DFT results

crystal; space group; system; functional; remark; result; measured
WRe; Pm-3m, cubic; -; PBEsol; doubtful; mean magnitude of the group velocity on the Fermi surface 6.013 10⁵ m/s; -
TaGa3; I4/mmm; -; r²SCAN; doubtful; "mean magnitude of the group velocity on the Fermi surface 3.869 10⁵ m/s; free-carrier plasma energy averaged over all directions 2.437 eV; c-axis unscreened plasma energy 2.414 eV; (ρλ)_c 38.09 10⁻¹⁶ Ω m²"; -
α-Ti; -; at 12 GPa; RPBE; doubtful; mean magnitude of the group velocity on the Fermi surface 2.682 10⁵ m/s; -
CoTi2; Fm-3m, cubic; -; PBE; doubtful; mean magnitude of the group velocity on the Fermi surface 2.743 10⁵ m/s; -
L12 Ni3Si; -; -1.6% uniaxial deformation along [110]; PBEsol; -; "mean magnitude of the group velocity on the Fermi surface 1.704 10⁵ m/s; free-carrier plasma energy averaged over all directions 1.841 eV; bulk resistivity × MFP, directional mean 24.77 10⁻¹⁶ Ω m²; strain energy per atom 2.845 meV atom⁻¹; uniaxial normal stress (compression negative) -5.685 GPa"; -
D022 VAl3; I4/mmm, tetragonal; +4.5% uniaxial deformation along [110]; PBE; -; "mean magnitude of the group velocity on the Fermi surface 2.013 10⁵ m/s; strain energy per atom 22.93 meV atom⁻¹; uniaxial normal stress (compression negative) 10.40 GPa"; -
L12 ZrAl3; -; -; PBEsol; doubtful; mean magnitude of the group velocity on the Fermi surface 7.168 10⁵ m/s; -
PtCoO2; R-3m; +4.5% biaxial strain in the (0001) plane, other dimensions held; PBEsol; doubtful; "mean magnitude of the group velocity on the Fermi surface 6.092 10⁵ m/s; c-axis unscreened plasma energy 0.106 eV; bulk resistivity × MFP, directional mean 23.24 10⁻¹⁶ Ω m²; (ρλ)_c 27740 10⁻¹⁶ Ω m²"; -
ordered Hf0.5Zr0.5N; P-6m2, hexagonal; -; r²SCAN; doubtful; mean magnitude of the group velocity on the Fermi surface 4.709 10⁵ m/s; -
ordered In0.5Al0.5; Fd-3m, cubic; -; PBE; doubtful; mean magnitude of the group velocity on the Fermi surface 12.36 10⁵ m/s; -
L12 LuAl3; Pm-3m; -; PW91; doubtful; mean magnitude of the group velocity on the Fermi surface 7.534 10⁵ m/s; -
Ag; -; -; r²SCAN; -; mean magnitude of the group velocity on the Fermi surface 14.66 10⁵ m/s; -
WC-type VN; -; -; PBEsol; -; "mean magnitude of the group velocity on the Fermi surface 2.551 10⁵ m/s; free-carrier plasma energy averaged over all directions 1.760 eV; intraband plasma frequency ωp (E ∥ ab) 1.806 eV; c-axis unscreened plasma energy 1.663 eV; bulk resistivity × MFP, directional mean 47.97 10⁻¹⁶ Ω m²; in-plane ρλ product 44.78 10⁻¹⁶ Ω m²"; VN (Fm-3m): plasma energy = 6.4 eV (film, 300 nm, spectroscopic ellipsometry), plasma energy = 8.04 eV (film, 295 K, Drude-Lorentz fit to published optical spectra)
RuPtAgTa; F-43m; -; r²SCAN; -; "mean magnitude of the group velocity on the Fermi surface 4.909 10⁵ m/s; Hill-averaged shear modulus GH 47.17 GPa; Young's modulus E in the Hill approximation 132.8 GPa; elastic stiffness constant C11 249.4 GPa; elastic stiffness constant C12 233.8 GPa; elastic stiffness constant C44 122.3 GPa"; -
B2 ZnAu; Pm-3m, cubic; -; PBEsol; doubtful; mean magnitude of the group velocity on the Fermi surface 16.03 10⁵ m/s; -
nickeline (NiAs); P63/mmc; -; revPBE; doubtful; mean magnitude of the group velocity on the Fermi surface 5.049 10⁵ m/s; -
ε-TiH2; I4/mmm, tetragonal; -; PBEsol; doubtful; mean magnitude of the group velocity on the Fermi surface 2.409 10⁵ m/s; -
AuAg2Sb; P3m1, trigonal; -; PBE; doubtful; mean magnitude of the group velocity on the Fermi surface 10.73 10⁵ m/s; -
ordered AgIn0.5Ga0.5; P4/mmm, tetragonal; -; LDA; doubtful; mean magnitude of the group velocity on the Fermi surface 11.45 10⁵ m/s; -
AgSn3; P-6m2, hexagonal; -; r²SCAN; doubtful; mean magnitude of the group velocity on the Fermi surface 10.56 10⁵ m/s; -
NiCu2Ag; P4/mmm, tetragonal; -; LDA; doubtful; mean magnitude of the group velocity on the Fermi surface 5.351 10⁵ m/s; -
L11 PtCu; R-3m; -; LDA; -; "mean magnitude of the group velocity on the Fermi surface 7.923 10⁵ m/s; free-carrier plasma energy averaged over all directions 7.293 eV; intraband plasma frequency ωp (E ∥ ab) 8.154 eV; c-axis unscreened plasma energy 5.157 eV; bulk resistivity × MFP, directional mean 7.939 10⁻¹⁶ Ω m²; in-plane ρλ product 6.502 10⁻¹⁶ Ω m²"; -
ScAl3; Pm-3m, cubic; constrained to the RhAl3 lattice; PBEsol; doubtful; mean magnitude of the group velocity on the Fermi surface 8.616 10⁵ m/s; -
TiTaAg2; P-6m2, hexagonal; -; PBE; doubtful; mean magnitude of the group velocity on the Fermi surface 2.799 10⁵ m/s; -
fcc Ca; -; -; WC; -; mean magnitude of the group velocity on the Fermi surface 3.642 10⁵ m/s; -
hcp Cd; -; -; PBEsol; doubtful; mean magnitude of the group velocity on the Fermi surface 12.06 10⁵ m/s; -
NbRuPtTi; P4mm, tetragonal; -; PBE; -; mean magnitude of the group velocity on the Fermi surface 3.513 10⁵ m/s; -
TiCoCu2; P4mm, tetragonal; -; PBEsol; -; "mean magnitude of the group velocity on the Fermi surface 2.870 10⁵ m/s; free-carrier plasma energy averaged over all directions 3.528 eV; intraband plasma frequency ωp (E ∥ ab) 4.067 eV; c-axis unscreened plasma energy 2.065 eV; bulk resistivity × MFP, directional mean 14.94 10⁻¹⁶ Ω m²; in-plane ρλ product 11.22 10⁻¹⁶ Ω m²"; -
B2 PdCu; Pm-3m, cubic; -; r²SCAN; -; "mean magnitude of the group velocity on the Fermi surface 4.226 10⁵ m/s; free-carrier plasma energy averaged over all directions 5.948 eV; bulk resistivity × MFP, directional mean 9.897 10⁻¹⁶ Ω m²"; -
AuAg2Sn; P3m1, trigonal; -; SCAN; doubtful; mean magnitude of the group velocity on the Fermi surface 12.02 10⁵ m/s; -
InAlNSb; R3m; -; vdW-DF-cx; doubtful; mean magnitude of the group velocity on the Fermi surface 4.297 10⁵ m/s; -
beta-LiAl; -; at 15 GPa; PBEsol; -; "mean magnitude of the group velocity on the Fermi surface 5.125 10⁵ m/s; free-carrier plasma energy averaged over all directions 2.930 eV; bulk resistivity × MFP, directional mean 31.06 10⁻¹⁶ Ω m²"; -